Computed values

At the optB88-vdW level, GaInCu$_{2}$O$_{4}$ [P-3m1] (+3% [11-20]/[1-100] shear strain) shows a calculated E$_{g}$ of 0.3 eV. According to MACE-MPA-0 (machine-learned potential), MoZrCN [P3m1] has a bulk modulus of 235 GPa. According to DFT-r2SCAN, MgTe [Fm-3m] (biaxially strained by +1.5% in the (001) plane) has a calculated minimum direct band gap of 2.700 eV. Experiment gives unstrained MgTe (F-43m) a band gap of 3.5 eV (quoted in the Experimental column of Table 1). At the DFT-PBEsol level, YSc4GaN6 [P4mm] shows a formation enthalpy of -1.7 eV atom⁻¹. At the r²SCAN+rVV10 level, ordered WSe$_{0.5}$Te$_{1.5}$ [Pm] (uniaxial strain ε = -1.5% along [010]) shows a DOS near E$_{F}$ (about ±0.4 eV) of 0.220 states/eV per atom. According to DFT-PBE, YFeB2 [Pnma] has a formation enthalpy of -0.5 eV atom⁻¹. According to AM05, VGeGa [Fdd2] has a calculated E$_{g}$ of 0.0 eV. At the HSEsol level, ordered Ga$_{0.5}$Al$_{0.5}$As [P3m1] (biaxially strained by -2.4% in the (0001) plane) shows a calculated minimum direct band gap of 1.703 eV.